Simulation summary

## MnFeSb [P4/nmm]
PBEsol results
calculated density: 8.394 g cm⁻³
mean nearest-neighbor separation: 2.533 Å
a: 3.934 Å
unit-cell parameter c: 11.89 Å
avg. NN distance at the Sb site (9 neighbors): 2.683 Å

## Zr2LaNaO6 [Fm-3m]
r2SCAN results
calculated density: 5.232 g cm⁻³
mean nearest-neighbor separation: 2.230 Å
a: 8.238 Å
minimum distance from Zr to any other atom: 2.059 Å

## HfSi4C5 [P3m1]
PBE results
calculated density: 4.999 g cm⁻³
mean nearest-neighbor separation: 1.926 Å
a: 3.190 Å
unit-cell parameter c: 13.23 Å
avg. NN distance at the Hf site (4 neighbors): 2.116 Å

## ordered ZnS0.5Se0.5 [R3m]
r2SCAN results
calculated density: 4.756 g cm⁻³
mean nearest-neighbor separation: 2.362 Å
a: 3.906 Å
unit-cell parameter c: 19.16 Å
minimum distance from Zn to any other atom: 2.329 Å

## PbCs2PBr [Cmmm]
r2SCAN results
calculated density: 4.449 g cm⁻³
mean nearest-neighbor separation: 3.117 Å
a: 6.872 Å
cell length b: 11.72 Å
unit-cell parameter c: 5.411 Å
avg. NN distance at the Cs site (8 neighbors): 3.802 Å

## TiPtSiP [P4/nmm]
PBEsol results
calculated density: 8.610 g cm⁻³
mean nearest-neighbor separation: 2.574 Å
a: 3.649 Å
unit-cell parameter c: 8.747 Å
avg. NN distance at the Ti site (12 neighbors): 2.790 Å

## LuPd2Si2 [I4/mmm]
r2SCAN results
calculated density: 8.904 g cm⁻³
mean nearest-neighbor separation: 2.512 Å
a: 4.081 Å
unit-cell parameter c: 9.940 Å
avg. NN distance at the Pd site (4 neighbors): 2.442 Å

## GaSbTe3 [Cc]
PBE results
calculated density: 5.295 g cm⁻³
mean nearest-neighbor separation: 2.706 Å
a: 11.97 Å
cell length b: 8.001 Å
unit-cell parameter c: 7.841 Å
cell angle beta (conventional cell): 106.4 deg

## ZrMoPd6 [Pmm2]
PBE results
calculated density: 10.86 g cm⁻³
mean nearest-neighbor separation: 2.739 Å
a: 4.597 Å
cell length b: 5.565 Å
unit-cell parameter c: 4.934 Å
avg. NN distance at the Pd site (12 neighbors): 2.816 Å

## lacunar spinel AlMo4S8 [F-43m], ε_biax = -0.75% in the (001) plane
PBEsol results
calculated density: 4.954 g cm⁻³
mean nearest-neighbor separation: 2.307 Å
smallest first-neighbour distance of aluminum: 2.262 Å
distance from Al to its farthest first-shell neighbor: 2.262 Å
out-of-plane strain ε_⊥ for the (001) orientation: 0.688 %

## ordered Ga0.5Al0.5P [P3m1]
PBEsol results
calculated density: 3.245 g cm⁻³
mean nearest-neighbor separation: 2.359 Å
a: 3.847 Å
unit-cell parameter c: 6.334 Å
avg. NN distance at the P site (4 neighbors): 2.362 Å

## Al4P2BiSb [Pmm2]
PBEsol results
calculated density: 4.150 g cm⁻³
mean nearest-neighbor separation: 2.484 Å
a: 4.128 Å
cell length b: 8.258 Å
unit-cell parameter c: 5.876 Å
avg. NN distance at the Bi site (4 neighbors): 2.672 Å

## GaSc3C [Pm-3m]
PBEsol results
calculated density: 4.125 g cm⁻³
mean nearest-neighbor separation: 2.401 Å
a: 4.434 Å
avg. NN distance at the Ga site (12 neighbors): 3.136 Å
lab value: a = 4.47 Å (powder)

## AgMgHBr2 [Pmmm]
PBEsol results
calculated density: 4.991 g cm⁻³
mean nearest-neighbor separation: 2.427 Å
a: 3.610 Å
cell length b: 3.621 Å
unit-cell parameter c: 7.457 Å
avg. NN distance at the Ag site (8 neighbors): 3.061 Å

## In2GaAs3 [P3m1]
r2SCAN results
calculated density: 5.452 g cm⁻³
mean nearest-neighbor separation: 2.547 Å
a: 4.218 Å
unit-cell parameter c: 10.36 Å
avg. NN distance at the As site (4 neighbors): 2.586 Å

## Ba3SeTe2 [P3m1], P3m1 order with 12% unlike pairs
PBEsol results
calculated density: 5.208 g cm⁻³
mean nearest-neighbor separation: 3.396 Å
a: 4.727 Å
unit-cell parameter c: 24.59 Å

## tetragonal rutile vanadium(IV) oxide
LDA results
calculated density: 4.921 g cm⁻³
mean nearest-neighbor separation: 1.884 Å
a: 4.534 Å
unit-cell parameter c: 2.723 Å
avg. NN distance at the V site (6 neighbors): 1.891 Å
lab value: density = 4.65 g/cm³ (tetragonal, theoretical density), a = 4.54 Å (rutile, X-ray diffraction)

## WSTe [P-6m2]
PBE+D3(BJ) results
remark: doubtful
calculated density: 9.303 g cm⁻³

## SnNi3Nb3GeSi2 [Pm]
r2SCAN results
calculated density: 7.464 g cm⁻³
mean nearest-neighbor separation: 2.392 Å
a: 6.227 Å
cell length b: 3.616 Å
unit-cell parameter c: 6.940 Å
cell angle beta (conventional cell): 90.84 deg

## La2Tl2Sb2O [Imm2]
PBE results
calculated density: 7.697 g cm⁻³
mean nearest-neighbor separation: 2.735 Å
a: 4.679 Å
cell length b: 4.972 Å
unit-cell parameter c: 17.55 Å
mean first-shell distance at the Tl site: 3.443 Å

## Al2Mg [Fd-3m]
PBEsol results
calculated density: 2.341 g cm⁻³
mean nearest-neighbor separation: 2.853 Å
a: 7.630 Å
avg. NN distance at the Mg site (16 neighbors): 3.198 Å

## Ga3InN3As [P3m1]
PBEsol results
calculated density: 6.141 g cm⁻³
mean nearest-neighbor separation: 2.036 Å
a: 3.441 Å
unit-cell parameter c: 11.63 Å
avg. NN distance at the N site (4 neighbors): 2.067 Å

## CrAgSSe [R3m]
PBE results
calculated density: 5.996 g cm⁻³
mean nearest-neighbor separation: 2.557 Å
a: 3.622 Å
unit-cell parameter c: 19.81 Å
avg. NN distance at the Ag site (6 neighbors): 2.853 Å

## Li2S (dilithium sulfide) [Fm-3m], pressurized to 4 GPa
PBEsol results
calculated density: 1.791 g cm⁻³
lab value: Li2S (cubic, Fm-3m) at ambient pressure: density = 1.64 g/cm³ (298 K)

## CrTaN2 [P-6m2]
PBEsol results
calculated density: 11.51 g cm⁻³
mean nearest-neighbor separation: 2.098 Å
a: 2.835 Å
unit-cell parameter c: 5.408 Å
avg. NN distance at the Cr site (6 neighbors): 2.072 Å

## rutile tin(IV) oxide [P42/mnm]
PBE results
calculated density: 6.681 g cm⁻³
mean nearest-neighbor separation: 2.084 Å
a: 4.816 Å
unit-cell parameter c: 3.230 Å
minimum distance from Sn to any other atom: 2.084 Å
lab value: density = 7.02 g/cm³ (cassiterite), a = 4.72, c = 3.16 Å (rutile type)

## SiSn [Pm-3m]
LDA results
calculated density: 6.003 g cm⁻³
mean nearest-neighbor separation: 2.977 Å
a: 3.437 Å
minimum distance from Sn to any other atom: 2.977 Å

## Ni2Al3 [P4/mmm]
PBE results
calculated density: 5.026 g cm⁻³
mean nearest-neighbor separation: 2.531 Å
a: 2.836 Å
unit-cell parameter c: 16.30 Å
avg. NN distance at the Al site (12 neighbors): 2.713 Å
lab value: Ni2Al3 (P-3m1): density = 4.9 g/cm³

## ordered Mg0.25Cd0.25Zn0.5Se [P3m1]
PBE results
calculated density: 4.659 g cm⁻³
mean nearest-neighbor separation: 2.527 Å
a: 4.180 Å
unit-cell parameter c: 13.74 Å
avg. NN distance at the Se site (4 neighbors): 2.567 Å

## Al2SbAs [Pmn21]
LDA results
calculated density: 4.086 g cm⁻³
mean nearest-neighbor separation: 2.494 Å
a: 4.165 Å
cell length b: 8.348 Å
unit-cell parameter c: 5.859 Å
avg. NN distance at the Sb site (4 neighbors): 2.633 Å

## ordered PbTe0.5Se0.25S0.25 [Cm]
PBEsol results
calculated density: 8.442 g cm⁻³
mean nearest-neighbor separation: 2.967 Å
a: 10.96 Å
cell length b: 7.606 Å
unit-cell parameter c: 7.799 Å
cell angle beta (conventional cell): 133.7 deg

## Li2IrIn [F-43m]
PBEsol results
remark: doubtful
calculated density: 8.779 g cm⁻³